CdZnSn2As4 in I-4, at 4.5 GPa / DFT (PBEsol) / calculated energy band gap 0.00 eV
IrAg2CuAl4 in P3m1, +1.6% uniaxial strain along [11-20], other dimensions held / PET-MAD-S 1.6 (machine-learned potential) / frequency of the lowest Γ-point optical mode (negative values denote imaginary frequencies) 40.30 cm-1
CdAt2 in R-3m, at 0.5 GPa / PET-MAD-S 1.6+D3(BJ) (machine-learned potential) / volume per atom 36.6 Å3/atom
NbCo5 in Cmmm / PBEsol+SOC / mean density of states in a window of roughly ±0.4 eV centred on EF 1.142 states/eV per atom / maximum site-projected spin moment 1.339 Bohr magnetons / magnitude of the largest atomic orbital magnetic moment 0.060 Bohr magnetons
Heusler MnCo2Sn / DFT (r2SCAN) / net magnetization 1.30 Bohr magnetons per atom; vs measured: saturation moment per atom 1.27 μB
SrSiO3 in Pm-3m, at 5 GPa / SG4 (remark: without LO-TO splitting) / ω_max(Γ) 653 cm-1
HgBiSbF8 in Cm / AM05 / hole effective mass mh* harmonically averaged over directions 2.010 m_0
SrCu2SiS3Se in P1 / TASK / electron effective mass 0.46 m_0
Sr2Mn2OSe2F2 in I4/mmm / SevenNet-l3i5 (machine-learned potential) / frequency of the lowest Γ-point optical mode (negative values denote imaginary frequencies) 55.52 cm-1
Cu2ZnI4 in I-42m, +2% uniaxial strain along [100], other dimensions held / DFT (PBEsol) / calculated energy band gap 1.64 eV; vs measured: Cu2ZnI4 (I-42m): band gap 3.1 eV (film, optical absorption)
Co4Al3Ge in P4/mmm, -3% biaxial strain in the (001) plane / HISS (remark: doubtful: the cells may be in different spin or electronic states, so their differences needn't come from the stated change; without LO-TO splitting) / ω_max(Γ) 378 cm-1
hexagonal VSi2, -1% biaxial strain in the (11-20) plane / DFT (r2SCAN) / mean density of states in a window of roughly ±0.2 eV centred on EF 0.530 states/eV per atom / energy relative to the unstrained structure 3.939 meV atom⁻¹ / direction-averaged in-plane stress σip (positive for tension) -5.226 GPa
LiICl2 in P63/mmc / DFT (PBEsol) / frequency of the lowest Γ-point optical mode (negative values denote imaginary frequencies) -37.13 cm-1
TiCoBi in F-43m / DFT-LDA / bulk modulus B 148 GPa
Ti3Zn in Pm-3n / PET-OMAD-S (machine-learned potential) / isotropic shear modulus μ (Hill approximation) 59.38 GPa / E_Hill 151.8 GPa / elastic constant C11 205.5 GPa / elastic constant C12 68.07 GPa / elastic constant C44 53.86 GPa / isotropic Poisson ratio (VRH) 0.278
stannite Cu2CdSiTe4, +1% biaxial strain in the (110) plane / DFT (PBEsol) / energy relative to the unstrained structure 1.686 meV atom⁻¹ / direction-averaged in-plane stress σip (positive for tension) 0.984 GPa
AgGa3As2Se2 in P-4m2, +1.2% biaxial strain in the (110) plane / DFT-LDA / energy relative to the unstrained structure 1.696 meV atom⁻¹ / direction-averaged in-plane stress σip (positive for tension) 1.003 GPa
diamond (C), -1.5% uniaxial strain along [110] / DFT (r2SCAN) / frequency of the lowest Γ-point optical mode (negative values denote imaginary frequencies) 1322 cm-1 / mean κ_lat (T = 300 K) 2477 W/(m·K) / κl,avg (300 K, no isotope scattering) 3530 W/(m·K); vs measured: unstrained C (Fd-3m): thermal conductivity 2200 W/(m K) (300 K)
YScCu2 in P4/mmm / PET-MAD-S 1.6 (machine-learned potential) (remark: without LO-TO splitting) / ω_max(Γ) 218 cm-1
La3LuO6 in P3m1 / hybrid DFT (HSE06) / calculated energy band gap 5.42 eV
Mg7HgO8 in R-3m / PET-OMat-S+D3(BJ) (machine-learned potential) (remark: without LO-TO splitting) / ω_max(Γ) 652 cm-1
Sc2ZnPd in Fm-3m / hybrid DFT (HSE06) / volume per atom 18.4 Å3/atom
Rb2Li2ZnCdSe4 in C222 / MACE-MPA-0+D3(BJ) (machine-learned potential) / bulk modulus B 25 GPa
MgNi2B2 in I4/mmm / TM / volume per atom 9.7 Å3/atom
Ba2AlNbO6 in Fm-3m / DFT (PBEsol) / volume per atom 12.5 Å3/atom
RhPdO2 in R-3m, -3% uniaxial strain along [11-20], other dimensions held / hybrid DFT (HSE06) / mean density of states in a window of roughly ±0.2 eV centred on EF 0.086 states/eV per atom / energy relative to the unstrained structure 9.674 meV atom⁻¹ / uniaxial stress σ (positive in tension) -8.847 GPa
Al2IBr in C2/m / rVV10 / enthalpy of formation -0.65 eV/atom
CaAu4Ag2 in I4/mmm / DFT (r2SCAN) / mean density of states in a window of roughly ±0.2 eV centred on EF 0.300 states/eV per atom
FeRuGa6 in Pmn21 / r2SCAN+rVV10 / hole effective mass mh* harmonically averaged over directions 0.815 m_0 / energy of mixing ΔE_mix (reference states: FeGa3 and RuGa3, both in space group P42/mnm) 5.366 meV atom⁻¹
half-Heusler ScRhTe, +2.25% biaxial strain in the (001) plane, other dimensions held / DFT (PBEsol) (remark: without LO-TO splitting) / ω_max(Γ) 214 cm-1
LaZnAl in Imm2 / hybrid DFT (HSE06) / mean density of states in a window of roughly ±0.4 eV centred on EF 0.438 states/eV per atom
BeLiVO4 in I-4, +2.25% biaxial strain in the (100) plane / DFT (r2SCAN) / frequency of the lowest Γ-point optical mode (negative values denote imaginary frequencies) 221.5 cm-1 / orientationally averaged electronic relative permittivity εr,∞ 3.306 / polarization-averaged long-wavelength refractive index 1.818